compound & space group & theory & remark & result & lab value \\
\hline
orthorhombic Os$_2$Si$_3$ & #60 & rev-vdW-DF2 & - & unit-cell parameter a 11.214 Å; lattice constant b 9.007 Å; c-axis lattice parameter 5.614 Å & a = 11.094, b = 8.927, c = 5.551 Å (diffraction, on the paper's own axes) \\
monoclinic KSb & #14 & revPBE+D3 & - & unit-cell parameter a 7.078 Å; lattice constant b 6.909 Å; c-axis lattice parameter 13.235 Å; ∠(a, c) 115.39 ° & a = 7.156, b = 6.917, c = 13.355 Å (diffraction, on the paper's own axes) \\
A15 V$_3$Ga & - & r²SCAN+D3 & - & longitudinal elastic wave velocity 5.90 km s⁻¹; transverse speed of sound 3.17 km s⁻¹; Debye temp. 441 K & Debye temperature 310 K (calorimetric, 0 K value, argon-quenched from 1250 °C) \\
potassium red bronze (KMo$_3$O$_9$) & - & HSE06+D3 & - & unit-cell parameter a 14.323 Å; lattice constant b 7.612 Å; c-axis lattice parameter 6.335 Å; ∠(a, c) 92.65 ° & - \\
wolframite-type InNbO$_4$ & - & RPBE & - & enthalpy of formation -2.06 eV atom⁻¹ & - \\
Ba2GdInTe5 & Cmc21 & r²SCANh & in its own antiferromagnetic order & magnetic moment per atom 0.00 μ_B/atom & - \\
rock-salt CdO & - & rVV10 & - & longitudinal elastic wave velocity 4.97 km s⁻¹; transverse speed of sound 2.44 km s⁻¹; Debye temp. 341 K & Debye temperature 255 K (NaCl structure, diffraction, neutral-atom scattering factors, X-ray Debye-Waller factors) \\
Ag5SbS4 & Cmc21 & rVV10 & - & cell volume per atom 21.9 Å3/atom & volume 20.80 Å³/atom (diffraction) \\